Computed values

[PBEsol] Sr2SnSb2 [Immm]: average volume per atom = 31.6 Å3/atom
[DSH] C6H6N2O2Te [P-1, no. 2]: theoretical Eg^dir = 4.305 eV
[HSE06] BeSe2 [P63/mmc, no. 194], 2 GPa: theoretical electronic band gap = 0.00 eV
[mBEEF] MnLa2CdO6 [R-3, no. 148]: magnetic moment per atom = 0.30 Bohr magnetons per atom
[LDA] FeV [P4/mmm, no. 123]: average DOS within approximately ±0.2 eV of the Fermi level = 1.217 states/eV per atom, average vF = 3.482 10⁵ m/s, spin polarization around the Fermi energy = -18.04 %, maximum local spin moment = 1.550 Bohr magnetons [experimental value: FeV (Pm-3m): ordered moment = 0.9 μB (for Fe, ordered alloy, sublattice average, slight atomic disorder, neutron diffraction)]
[AK13] AlS [Cmcm, no. 63], lattice parameters set to GaS values (remark: doubtful): electron effective mass m* = 0.65 m_0
[LDA] B1 CdO, +1.5% strain applied along the [001] axis: average volume per atom = 12.6 Å3/atom [experimental value: unstrained CdO (Fm-3m): volume = 12.95 Å³/atom (diffraction)]
[PBEsol] Ti3Fe4Si [Im-3m, no. 229], 10 GPa: average volume per atom = 11.3 Å3/atom
[PET-OMat-S (machine-learned potential)] NiPdSi [P4/nmm, no. 129]: stiffness matrix element C44 = 62.29 GPa, Poisson's ratio (Voigt–Reuss–Hill average) = 0.350, polycrystalline longitudinal sound velocity = 5.640 km/s, polycrystalline transverse sound velocity = 2.705 km/s, ΘD (elastic) = 386.7 K
[SG4] GaCu2CoSc4 [R-3m, no. 166], biaxial ε∥ = -2.4%, (10-10) plane: theoretical electronic band gap = 0.00 eV
[AM05] PbTi3O [Pm-3m, no. 221], lattice parameters set to Ti3SnO values: theoretical electronic band gap = 0.00 eV
[MACE-MPA-0 (machine-learned potential)] PtCo4Fe [F-43m, no. 216], lattice parameters set to NbCo4Pt values: Hill shear modulus = 88.02 GPa, VRH-averaged elastic modulus E = 227.9 GPa, stiffness matrix element C11 = 286.9 GPa, stiffness matrix element C12 = 133.7 GPa, stiffness matrix element C44 = 96.56 GPa, Poisson's ratio (Voigt–Reuss–Hill average) = 0.294
[r²SCAN+rVV10] SrFeAl2 [P21/m]: average DOS within approximately ±0.4 eV of the Fermi level = 0.710 states/eV per atom, maximum local spin moment = 2.467 Bohr magnetons
[HSEsol+SOC] PbSnIn2Au8Sb4 [Cmmm, no. 65], +4.5% shear, axes [100] and [010]: theoretical electronic band gap = 0.00 eV
[PET-OMat-S (machine-learned potential)] NiPt9Mg2 [P4/mmm, no. 123]: stiffness matrix element C44 = 91.64 GPa, Poisson's ratio (Voigt–Reuss–Hill average) = 0.333, polycrystalline longitudinal sound velocity = 4.112 km/s, polycrystalline transverse sound velocity = 2.059 km/s, ΘD (elastic) = 277.8 K
[LDA] InKI3 [R3, no. 146]: E_form = -1.15 eV/atom